We ran vdW-DF-cx on Cu1 Ga3 K2 Se6 [C2/c, #15] and found that its volume per atom is 26.1 Å^3/atom. Experiment gives it a volume of 26.18 Å³/atom (293 K, diffraction).

When antigorite (Mg48Si34O85(OH)62) is calculated with HSE06+D3, the volume per atom is 9.7 Å^3/atom.